| crystal | space group | theory | average volume per atom [Å3/atom] | experiment |
|---|---|---|---|---|
| CoSi2 | I4/mcm | hybrid DFT (HSE06) | 11.7 | CoSi2 (Fm-3m): volume = 12.87 Å³/atom (diffraction) |